DFT results

r2SCAN run on orthorhombic MoTi3N2 (space group Imm2, No. 44) finished: calculated band gap = 0.00 eV
PBEsol run on hexagonal TlScS2 (space group P6_3/mmc, No. 194), -1% isotropic strain within the (10-10) plane finished: calculated band gap = 0.69 eV [experimental value: unstrained TlScS2 (P63/mmc): band gap 1.51 eV (optical)]
PBE run on rock-salt lanthanum arsenide (space group Fm-3m, No. 225), -2.4% isotropic strain within the (001) plane finished: calculated band gap = 0.00 eV
PBEsol run on L10 PtPd finished: calculated band gap = 0.00 eV
PBE0@PBE run on monoclinic K3Rb2Cl5 (space group C2/m, No. 12), +1% isotropic strain within the (001) plane finished: calculated band gap = 7.18 eV
r2SCAN run on trigonal ZnMgO2 (space group P3m1, No. 156) finished: calculated band gap = 2.41 eV [experimental value: Mg0.5Zn0.5O (alloy): band gap 4.5 eV (film)]
WC run on Ruddlesden-Popper strontium orthotitanate, external pressure of 2 GPa finished: calculated band gap = 1.97 eV [experimental value: Sr2TiO4 (Ruddlesden-Popper n=1 layered perovskite, tetragonal, I4/mmm) at ambient pressure: band gap 3.33 eV (powder, UV-Vis diffuse reflectance)]
LDA run on hcp Cr (space group P63/mmc) finished: calculated band gap = 0.00 eV [experimental value: Cr (phase not stated): band gap 0 eV (metallic, no gap)]
HSE06 run on ST12 germanium, -0.75% uniaxial strain parallel to [110] (remark: doubtful: the k-points may have missed a band edge, or a crossing of bands) finished: calculated band gap = 0.77 eV
LDA run on gamma-indium monoselenide (space group R3m, No. 160) (remark: doubtful: the gap is so narrow that the bands may be crossed or inverted) finished: calculated band gap = 0.10 eV [experimental value: band gap 1.26 eV (300 K, Photoluminescence)]
HSEsol run on hexagonal CuLi2AgS2 (space group P-6m2, No. 187), external pressure of 8 GPa finished: calculated band gap = 1.16 eV
HSE06 run on orthorhombic AlGaInN3 (space group Imm2, No. 44) finished: calculated band gap = 2.35 eV
HSE06 run on cubic TiSnO3 (space group Pm-3m, No. 221) finished: calculated band gap = 2.07 eV [experimental value: TiSnO3 (R-3): band gap 1.82 eV (powder, diffuse reflectance)]
HSE06 run on PbGeSi14 (space group P-42m), +1.6% uniaxial strain along [001], other dimensions held finished: calculated band gap = 0.58 eV
rev-vdW-DF2 run on monoclinic Zn3SnS4 (space group Pm, No. 6) finished: calculated band gap = 1.60 eV
PBE run on rhombohedral Ga2In3P4As (space group R3m, No. 160), -0.75% uniaxial strain parallel to [0001] finished: calculated band gap = 0.34 eV
TPSS run on monoclinic WPtSe2Te2 (space group Pm, No. 6) finished: calculated band gap = 0.00 eV
LDA run on tetragonal Ni4CoSi10 (space group I4/mmm, No. 139) finished: calculated band gap = 0.00 eV
rSCAN run on tetragonal gallium phosphate (GaPO4) (space group I-4, No. 82) finished: calculated band gap = 5.49 eV [experimental value: GaPO4 (P3121): band gap 7.1 eV]
HSE06 run on monoclinic Ni3Pd3Rb4S8 (space group C2, No. 5), -1% isotropic strain within the (001) plane finished: calculated band gap = 2.26 eV
PBE run on Li5PS4Cl2 (space group Amm2), -1.5% uniaxial strain along [010] finished: calculated band gap = 2.62 eV
PBEsol+D3 run on CaIrO3-type sodium magnesium fluoride, initial space group Cmc21 finished: calculated band gap = 6.70 eV
r2SCAN run on orthorhombic NbZrN2 (space group Pmm2, No. 25) finished: calculated band gap = 0.00 eV
HSE03 run on Ba3Zr2S7 (space group I4/mmm) finished: calculated band gap = 1.08 eV [experimental value: Ba3Zr2S7 (P42/mnm): band gap 1.28 eV (single crystal, 295 K, photoluminescence peak)]